DFT results

compound; space group; theory; remark; result; measured
Bi8IrSi7O28; P1; r2SCAN; -; "largest atom-resolved magnetic moment 1.12 μB; magnetization 0.00 T; energy of the lowest non-ferromagnetic order relative to the ferromagnetic state -1 meV per magnetic atom"; -
delafossite copper(I) ferrite; R3̄m; r2SCAN; -; "largest atom-resolved magnetic moment 3.86 μB; magnetization 0.00 T; energy of the lowest non-ferromagnetic order relative to the ferromagnetic state -34 meV per magnetic atom"; ordered moment 4.4 μB (delafosite, for Fe), saturation moment per atom 1.25 μB (delafossite, rhombohedral, powder, in a saturating field, 8 K, pulsed-field magnetization)
Ag₁₆Hg₇TiSn₈Se₈S₂₄; Cm; r2SCAN+rVV10; the magnetic order is undecided; "largest atom-resolved magnetic moment 0.67 μB; magnetization 0.01 T; Fermi-level spin polarization magnitude 6 %; energy of the lowest non-ferromagnetic order relative to the ferromagnetic state 0.0 meV per magnetic atom"; -
AlVO3; R-3; r2SCAN; the magnetic order is undecided; "largest atom-resolved magnetic moment 1.46 μB; magnetization 0.00 T"; -
Zr₆NiGa₂; P6̄2m; r2SCAN; -; "largest atom-resolved magnetic moment 0.05 μB; magnetization 0.05 T; Fermi-level spin polarization magnitude 19 %"; -
La₄Bi₂O; I4mm; r2SCAN+rVV10; -; "largest atom-resolved magnetic moment 0.31 μB; magnetization 0.09 T; Fermi-level spin polarization magnitude 35 %"; -
Ca₈La₈Mn₇Fe₈VO₄₈; P1; r2SCAN+U; -; "largest atom-resolved magnetic moment 3.93 μB; magnetization 0.77 T; energy of the lowest non-ferromagnetic order relative to the ferromagnetic state -5 meV per magnetic atom"; -
MnFe₂B₄; Immm; r2SCAN; -; "largest atom-resolved magnetic moment 2.41 μB; magnetization 0.00 T; Fermi-level spin polarization magnitude 0.00 %; energy of the lowest non-ferromagnetic order relative to the ferromagnetic state -34 meV per magnetic atom"; -
BaMo(PO4)2; C2/m; r2SCAN; -; "largest atom-resolved magnetic moment 1.06 μB; magnetization 0.00 T; energy of the lowest non-ferromagnetic order relative to the ferromagnetic state -5 meV per magnetic atom"; ordered moment 1.42 μB (for Mo, with a calculated covalent form factor, at 1.5 K, by neutron diffraction, on a powder)
V₃CrIr₄; P4/mmm; r2SCAN; the magnetic order is undecided; "largest atom-resolved magnetic moment 2.57 μB; magnetization 0.00 T; Fermi-level spin polarization magnitude 0.00 %; energy of the lowest non-ferromagnetic order relative to the ferromagnetic state -25 meV per magnetic atom"; -
ScTiSb; I4/mmm; r2SCAN+rVV10; -; "largest atom-resolved magnetic moment 0.77 μB; magnetization 0.00 T; Fermi-level spin polarization magnitude 0.00 %; energy of the lowest non-ferromagnetic order relative to the ferromagnetic state -17.4 meV per magnetic atom"; -
Mn₂Co; I4/mmm; r2SCAN; -; "largest atom-resolved magnetic moment 3.40 μB; magnetization 0.00 T; Fermi-level spin polarization magnitude 0.00 %; energy of the lowest non-ferromagnetic order relative to the ferromagnetic state -183 meV per magnetic atom"; -
Cr3(PO4)2; P21/c; r2SCAN+U; -; "largest atom-resolved magnetic moment 3.16 μB; magnetization 0.00 T; energy of the lowest non-ferromagnetic order relative to the ferromagnetic state -20 meV per magnetic atom"; -
Sr7Cu8MgO16; C2/m; HSEsol; -; "largest atom-resolved magnetic moment 0.63 μB; magnetization 0.00 T"; -
Fe5Si2B; I4/mcm; r2SCAN; -; "largest atom-resolved magnetic moment 2.36 μB; magnetization 0.00 T; Fermi-level spin polarization magnitude 0.00 %; energy of the lowest non-ferromagnetic order relative to the ferromagnetic state -5 meV per magnetic atom"; -
ZrNi₃Ge₂; C2/m; r2SCAN; the magnetic order is undecided; "largest atom-resolved magnetic moment 0.24 μB; magnetization 0.00 T; Fermi-level spin polarization magnitude 0.00 %; energy of the lowest non-ferromagnetic order relative to the ferromagnetic state -2 meV per magnetic atom"; -